{"formula": "Mg2Rh", "sg": "C2/c", "xc": "PET-OMAD-S (machine-learned potential)", "volume [Å³ per atom]": 16.2}
{"formula": "stannite Cu2GeS4Zn", "xc": "MS-B86bl", "volume [Å³ per atom]": 18.8}
{"formula": "O6Pb3Sn", "sg": "R-3", "xc": "WC", "volume [Å³ per atom]": 14.3}
{"formula": "Mg2SeTe", "sg": "I-42d", "case": "external pressure of 4.5 GPa", "xc": "PBEsol", "volume [Å³ per atom]": 27.0}
{"formula": "GaMnSi", "sg": "I4/mmm", "case": "(001) biaxial strain, ε = +2%", "xc": "SevenNet-0 (machine-learned potential)", "volume [Å³ per atom]": 13.8}
{"formula": "Cl6InSr2Tl", "sg": "R3", "xc": "r²SCAN", "volume [Å³ per atom]": 33.8}
{"formula": "CuNiSi4", "sg": "R-3m", "xc": "HSE06", "volume [Å³ per atom]": 13.9}
{"formula": "8H-ZnS", "sg": "P63mc", "case": "at 3 GPa", "xc": "LDA", "volume [Å³ per atom]": 18.0, "measured": "ZnS (8-layer polytype, P63mc) at ambient pressure: volume 19.71 Å³/atom (diffraction)"}
{"formula": "NiPd2Sc9", "sg": "Immm", "xc": "r2SCAN+rVV10", "volume [Å³ per atom]": 20.5}
{"formula": "Cu4S3O", "sg": "I-42m", "xc": "PET-MAD-S 1.6 (machine-learned potential)", "volume [Å³ per atom]": 15.6}
{"formula": "Nb4W5", "sg": "P-3m1", "xc": "r2SCAN+SOC", "volume [Å³ per atom]": 16.7}
{"formula": "MgCdZn2S4", "sg": "P-42m", "xc": "WC", "volume [Å³ per atom]": 21.3}
{"formula": "Ir4PbSn7", "sg": "P-43m", "xc": "r²SCAN", "volume [Å³ per atom]": 21.9}
{"formula": "B2Mn2Si", "sg": "Cmmm", "xc": "HSE06", "volume [Å³ per atom]": 8.2}
{"formula": "Ba2Al7Ge", "sg": "P-4m2", "xc": "PBEsol", "volume [Å³ per atom]": 22.9}
{"formula": "Ag3FH2", "sg": "Immm", "case": "external pressure of 1.5 GPa", "xc": "r²SCAN", "volume [Å³ per atom]": 11.9}
{"formula": "N2SrTi", "sg": "P4/nmm", "xc": "PBEsol", "volume [Å³ per atom]": 14.2}
{"formula": "H2RbSi", "sg": "C2", "xc": "PET-MAD-S 1.6+D3(BJ) (machine-learned potential)", "volume [Å³ per atom]": 24.4}
{"formula": "InGaAsP", "sg": "P-4m2", "xc": "r2SCAN+D3(BJ)-ATM", "volume [Å³ per atom]": 23.9}
{"formula": "Br2Cl2PbSr", "sg": "P-4m2", "xc": "PBEsol", "volume [Å³ per atom]": 30.0}
{"formula": "zinc-blende CdS", "sg": "F-43m", "case": "-1% [001] uniaxial strain", "xc": "vdW-DF-cx", "volume [Å³ per atom]": 24.9, "measured": "unstrained CdS (F-43m): volume 24.81 Å³/atom (diffraction)"}
{"formula": "CdMoTi2", "sg": "P4/mmm", "xc": "WC", "volume [Å³ per atom]": 16.8}
{"formula": "MnPZn", "sg": "P4/nmm", "xc": "SOGGA", "volume [Å³ per atom]": 12.7}
{"formula": "AlN", "sg": "F-43m", "xc": "vdW-DF-cx", "volume [Å³ per atom]": 10.6, "measured": "AlN (P63mc): volume 10.43 Å³/atom (diffraction)"}